Simulation summary

Formula	Symmetry	System	Functional	Remark	Result	lab value
cubic RbMgBO₃	P2₁3	-	DD-RSH-CAM	-	theoretical widest gap near the Fermi level 8.849 eV; theoretical gap between filled and empty levels 8.849 eV	-
tetragonal LaIr₂SnSb (100)	P4/nmm	film thickness 8.8 Å	r2SCAN	-	work function 4.03 eV	-
cubic Fr₂PdBr₆ (111)	Fm3̄m	film thickness 12.4 Å	PBEsol	-	ionization potential 6.03 eV	-
orthorhombic SrSn₅ (010)	Immm	film thickness 10.4 Å	PBEsol	doubtful: the k-mesh, or the interpolation on it, may be too coarse	work function 3.92 eV	-
monoclinic Al₃BNP₃	Cm	-	HSE06	-	theoretical widest gap near the Fermi level 0.929 eV; theoretical gap between filled and empty levels 0.929 eV	-
tetragonal Mg₅Rh₄Pd (110)	P4/mmm	film thickness 8.8 Å	MS1	-	work function 4.27 eV	-
monoclinic BaYCuSe₃ (010)	P2₁/m	film thickness 6.1 Å	HSE06	-	theoretical band gap 1.91 eV	-
tetragonal CoPd₃Ni₄ (100)	I4/mmm	film thickness 5.5 Å	SevenNet-l3i5 (machine-learned potential)	-	surface energy 1.72 J/m2	-
cubic Mg₃N₂ (magnesium nitride)	Ia3̄	Pb substitutional on Mg (Pb_Mg), 1-in-24 replacement	DD-r²SCANH	-	theoretical widest gap near the Fermi level 1.959 eV; theoretical gap between filled and empty levels 1.959 eV	undoped Mg3N2 (Ia-3): band gap = 2.8 eV
monoclinic FePd₂Ni₇	P2/m	-	PBEsol	-	density of states within about 0.4 eV of the Fermi level 1.274 states/eV per atom; spin polarisation near the Fermi level -55.88 %; largest spin moment on one atom 2.780 μB	-
rhombohedral NaZrS₂ (112̄0)	R3̄m	film thickness 3.6 Å	r2SCAN	-	work function 3.35 eV	-
orthorhombic CaMgGe₄O₁₀	Pmc2₁	-	HSE06	doubtful: it includes the strain energy of another functional's geometry	energy of mixing from CaGe2O5 and MgGe2O5 in the Pbam structure 8.104 meV/atom	-
trigonal Pb₂SnSe₂Te	P3m1	neutral vacant Se site (Va_Se) (next to 3 Pb and 3 Sn), 24-atom cell, chemical potentials of the pure elements	WC	doubtful: it includes the strain energy of another functional's geometry	formation energy 2.66 eV	-
monoclinic SrSn₂Te₃	C2/m	-	r²SCAN+SOC	-	theoretical smallest direct gap 0.726 eV	-
Pt2NiZn	I4/mmm	Au substituting for Pt, 1 in 16	PBEsol	-	density of states within about 0.4 eV of the Fermi level 0.933 states/eV per atom; spin polarisation near the Fermi level -35.71 %; net spin moment of the cell 6.727 μB; largest spin moment on one atom 0.626 μB	-
trigonal Sc₆PtSn₂	P31m	neutral Pt interstitial (Ptᵢ), supercell of 27 atoms	HSE12s	-	density of states within about 0.4 eV of the Fermi level 0.749 states/eV per atom	-